Calculated properties

Mn₃Ga (P2₁/m, no. 11), biaxial ε_∥ = +1%, (010) plane | PBE (remark: doubtful: the run may have ended in a false, metastable or unconverged electronic or spin state) | magnetic moment per atom: 0.00 Bohr magnetons per atom; vs lab value: unstrained Mn3Ga (D0_22, I4/mmm): saturation moment per atom 0.1 μB
MnFeRh2 (P4/mmm) | PBEsol | magnetic moment per atom: 0.00 Bohr magnetons per atom
NiCrO₄ (nickel chromate) (Cmcm, no. 63), uniaxial [100] strain of -1% | PBEsol | magnetic moment per atom: 0.33 Bohr magnetons per atom
VZrS₂Se₂ (P3̄m1, no. 164) | PBE+D3(BJ) | magnetic moment per atom: 0.18 Bohr magnetons per atom
TaZr₂TiO₈ (C2/m, no. 12) | r2SCAN | magnetic moment per atom: 0.08 Bohr magnetons per atom
VPtTe4 (P2/m), +3% biaxial strain in the (100) plane | PBE+D3(BJ) | magnetic moment per atom: 0.28 Bohr magnetons per atom
NiGa₂O₄ (nickel gallate) (R3m, no. 160) | PBE+U | magnetic moment per atom: 0.00 Bohr magnetons per atom
Fe₃AsO₇ (R3m, no. 160), ferromagnetic | rSCAN | magnetic moment per atom: 1.36 Bohr magnetons per atom
ordered Hf₀.₅Ti₀.₅Mo₀.₅W₀.₅O₄ (Pmmm, no. 47), biaxial ε_∥ = +2%, (100) plane | LAK (remark: doubtful: the cells may be in different spin or electronic states, so their differences needn't come from the stated change) | magnetic moment per atom: 0.20 Bohr magnetons per atom
MnCoCr₄O₈ (F4̄3m, no. 216) | r2SCAN | magnetic moment per atom: 0.29 Bohr magnetons per atom
FeAlNAs (P3m1, no. 156) | PW91 (remark: not the ground state) | magnetic moment per atom: 0.91 Bohr magnetons per atom
L10 PdMn | r2SCAN (remark: not the ground state) | magnetic moment per atom: 2.30 Bohr magnetons per atom
CsCl-type CuZr, biaxial ε_∥ = -1.5%, (111) plane | PBE (remark: doubtful) | magnetic moment per atom: 0.18 Bohr magnetons per atom
VPt3Se8 (P-3m1) | LAK | magnetic moment per atom: 0.15 Bohr magnetons per atom
SrZrFe4 (F-43m), at 16 GPa | revPBE | magnetic moment per atom: 0.94 Bohr magnetons per atom
CaMnN₂ (P6₃/mmc, no. 194), magnetic moments reversed on every other (0001) plane | PBE | magnetic moment per atom: 0.00 Bohr magnetons per atom
Cr₂FeCoO₆ (R3, no. 146), (112̄0)-plane biaxial strain: +1%, cell clamped out of plane | PBEsol | magnetic moment per atom: 1.08 Bohr magnetons per atom
PtFe (Pm3̄m, no. 221) | PW91 (remark: not the ground state) | magnetic moment per atom: 1.66 Bohr magnetons per atom; vs lab value: PtFe (L1_0, P4/mmm): saturation moment per atom 1.7 μB (approximate value, magnetometry)
Fe₃PdPtNi (P4mm, no. 99) | PBEsol (remark: not the ground state) | magnetic moment per atom: 1.66 Bohr magnetons per atom
VPt₃ (Pm3̄m, no. 221) | PBEsol | magnetic moment per atom: 0.31 Bohr magnetons per atom; vs lab value: saturation moment per atom 0.0253 μB (Cu3Au type, atomically ordered)
CsRb2V2F9 (P63/mmc) | r2SCAN | magnetic moment per atom: 0.29 Bohr magnetons per atom
RbMnTe₂ (I4̄m2, no. 119), (001)-plane biaxial strain: +3%, cell clamped out of plane | LDA | magnetic moment per atom: 1.00 Bohr magnetons per atom
BiMn2ScO6 (R3), -2.4% biaxial strain in the (0001) plane, other dimensions held | PBE | magnetic moment per atom: 0.80 Bohr magnetons per atom
Mn₂Cu₃Ni₃ (P4mm, no. 99) | PBEsol | magnetic moment per atom: 1.13 Bohr magnetons per atom
Ti3Ga (Fm-3m) | PBEsol | magnetic moment per atom: 0.34 Bohr magnetons per atom
Sr₅Co₂MoO₁₀ (I4/mmm, no. 139) | r2SCAN | magnetic moment per atom: 0.41 Bohr magnetons per atom
Fe₂NiSi (F4̄3m, no. 216) | LDA | magnetic moment per atom: 1.03 Bohr magnetons per atom; vs lab value: saturation moment per atom 1.025 μB (inverse Heusler, Hg2CuTi type, SQUID magnetometry)
Fe2Co3Ni3 (Pmmm), +2.4% uniaxial strain along [100], other dimensions held | PBE | magnetic moment per atom: 1.51 Bohr magnetons per atom
LiLa₂FeO₆ (R3̄, no. 148), biaxial ε_∥ = -1.2%, (0001) plane | PBEsol | magnetic moment per atom: 0.30 Bohr magnetons per atom
ordered MnSe₀.₇₅Te₀.₂₅ (Pmm2, no. 25), uniaxial [100] strain of -2.4% | r2SCAN | magnetic moment per atom: 0.00 Bohr magnetons per atom
Sr₂Mn₂ZnSn₃ (I4mm, no. 107), keeping the Sr₂Mn₂ZnBi₃ lattice | r2SCAN | magnetic moment per atom: 0.83 Bohr magnetons per atom
L12 Ni₃Fe (Pm3̄m, no. 221), biaxial ε_∥ = -3%, (001) plane | r2SCAN | magnetic moment per atom: 1.31 Bohr magnetons per atom; vs lab value: unstrained Ni3Fe (Pm-3m): saturation moment per atom 1.183 μB (magnetic induction)